DFT results

Q: What does PET-MAD-S 1.6 (machine-learned potential) give for Hg4S5Zn in I-4m2, No. 119?
A: The E_form is -0.37 eV atom⁻¹.

In the lab, Rh (Fm-3m) shows a volume of 13.75 Å³/atom (diffraction).
Task: estimate the DFT-r2SCAN result for Rh in Fm-3m.
Answer: atomic volume 13.8 Å³/atom

Q: What does DFT-PBEsol give for NaTiO2 in R-3m (on the lattice of NaScO2)?
A: The average nearest-neighbor distance ⟨d_NN⟩ is 2.193 Å and the average distance from the Ti site to its 6 nearest neighbors is 2.107 Å.

Q: What does DFT-PBEsol give for a two-dimensional crystal of MoReS2Te2 (-2.4% uniaxial strain along a shortest lattice vector) (remark: doubtful)?
A: The vacuum work function is 3.78 eV.

Task: estimate the DFT (LDA) result for CoHfPtSi2 in Cmme, No. 67.
Answer: net magnetic moment μ 0.06 μB/atom

Task: estimate the DFT (LDA) result for AlInO3 in R32, No. 155 (-1% biaxial strain in the (10-10) plane).
Answer: theoretical minimum direct band gap 2.779 eV

Q: What does DFT-PBEsol give for Ge3N8Sn3 in P-6, No. 174?
A: The atomic volume is 14.2 Å³/atom.

Task: estimate the SCAN result for BaHfO2 in R3m, No. 160 (remark: doubtful: it includes the strain energy of another functional's geometry).
Answer: E_form -2.51 eV atom⁻¹

Q: What does DFT (LDA) give for AlCo in P4/nmm, No. 129?
A: The net magnetic moment μ is 0.40 μB/atom.

Q: What does PBE+SOC give for MoW3 in P2/m, No. 10?
A: The DOS within ~0.4 eV of E_F is 0.517 states/eV per atom.

Task: estimate the DFT-PBEsol result for L12 MnPd3 in Pm-3m, No. 221.
Answer: net magnetic moment μ 1.10 μB/atom

Q: What does DFT-PBEsol give for Ga3La in Pm-3m, No. 221?
A: The Poisson's ratio (Voigt–Reuss–Hill average) is 0.253, the aggregate compressional wave velocity V_P is 4.245 km s⁻¹, the polycrystalline transverse sound velocity is 2.440 km s⁻¹ and the elastic-constant Debye temperature T_D is 291.5 K.

Experiment gives In0.5Ga0.5N (alloy, wurtzite, P63mc) a band gap of 1.75 eV (film, 295 K, optical absorption).
Task: estimate the HSE06@PBE result for InGaN2 in P3m1 (+1% biaxial strain in the (0001) plane).
Answer: theoretical minimum direct band gap 1.133 eV

Q: What does DFT-PBE give for O4SiSn in Cmmm, No. 65?
A: The atomic volume is 10.2 Å³/atom.

Q: What does DFT-HSE06 give for GeO8Si3 in C2, No. 5 (on the lattice of SnSi3O8)?
A: The theoretical minimum direct band gap is 6.518 eV.

Task: estimate the DFT-PBEsol result for AsNbP3W in Cm, No. 8 (+2.4% biaxial strain in the (001) plane).
Answer: DOS within ~0.2 eV of E_F 0.456 states/eV per atom, energy relative to the unstrained structure 15.15 meV per atom and average of the two in-plane principal stresses (tension taken as positive) 6.092 GPa

Task: estimate the DFT (LDA) result for AuC2GaO6 in R-3, No. 148 (remark: doubtful).
Answer: orientationally averaged effective hole mass (harmonic average) 2.452 mₑ

Q: What does DFT (LDA) give for Ba2CaZr3O9 in Cmmm (remark: doubtful: it includes the strain energy of another functional's geometry)?
A: The E_form is -3.74 eV atom⁻¹.

Q: What does optB88-vdW give for GaP3Sc2 in P-6m2, No. 187?
A: The DOS within ~0.2 eV of E_F is 0.244 states/eV per atom.

Q: What does DFT-r2SCAN give for NbS2Se2Ta in P3m1, No. 156?
A: The DOS within ~0.2 eV of E_F is 0.799 states/eV per atom.

Task: estimate the PBE+D3(BJ) result for MoSSe in P-3m1 (-4.5% biaxial strain in the (0001) plane).
Answer: frequency of the lowest Γ-point optical mode (negative values denote imaginary frequencies) 35.15 cm^-1

Q: What does PBE0+D3(BJ) give for InN2Sc in Imma, No. 74 (remark: doubtful: it includes the strain energy of another functional's geometry)?
A: The energy relative to the R-3m ordering is 14.79 meV per atom.

Q: What does PBE+D3(BJ) give for Ga3InTe4 in P3m1, No. 156?
A: The atomic volume is 31.0 Å³/atom.

Task: estimate the rev-vdW-DF2 result for Ge3O8Sn5 in Cm, No. 8 (at 0.5 GPa).
Answer: orientationally averaged effective hole mass (harmonic average) 1.731 mₑ

Task: estimate the DFT-PBE result for In5GaAs6 in Pm (-0.75% biaxial strain in the (010) plane).
Answer: longest Ga–neighbour distance in the first coordination sphere 2.571 Å and perpendicular strain ε_⊥ along the (010) normal 0.642 %

Q: What does DFT-PBE give for BaO6PbTi2 in P4/mmm, No. 123?
A: The lattice constant a is 4.000 Å, the cell length c is 7.986 Å, the crystallographic density D_x is 6.971 g cm⁻³, the average nearest-neighbor distance ⟨d_NN⟩ is 2.156 Å, the minimum first-shell coordination distance d_min of Ti is 1.967 Å and the longest Ti–neighbour distance in the first coordination sphere is 2.026 Å.

Task: estimate the EAM (force field) result for CoNiPt in I4mm, No. 107.
Answer: elastic stiffness constant C44 92.60 GPa, Poisson's ratio (Voigt–Reuss–Hill average) 0.366, aggregate compressional wave velocity V_P 4.313 km s⁻¹, polycrystalline transverse sound velocity 1.980 km s⁻¹ and elastic-constant Debye temperature T_D 290.0 K

Task: estimate the revPBE result for GaLiSe2 in Cm, No. 8 (remark: doubtful: it includes the strain energy of another functional's geometry).
Answer: energy relative to the I-42d ordering 101.6 meV per atom

Experimentally, AsGa (F-43m) has a shear modulus of 46.6 GPa and a Young's modulus of 116 GPa.
Q: What does DFT-PBEsol give for AsGa?
A: The arithmetic mean of the Voigt and Reuss shear moduli is 42.52 GPa, the Hill-averaged Young's modulus is 105.2 GPa and the relative energy vs. the wurtzite polymorph is -13.62 meV per atom.

Task: estimate the LAK result for C2GeSi3 in Imm2, No. 44 (-0.8% uniaxial strain along [100]).
Answer: theoretical energy band gap 0.00 eV

Q: What does DFT-r2SCAN give for LuN3Sc2 in Immm, No. 71?
A: The theoretical minimum direct band gap is 1.010 eV.

Q: What does r2SCAN+D3(BJ) give for AsGa3PSb in Cm, No. 8 (remark: doubtful: it includes the strain energy of another functional's geometry)?
A: The E_form is -0.36 eV atom⁻¹.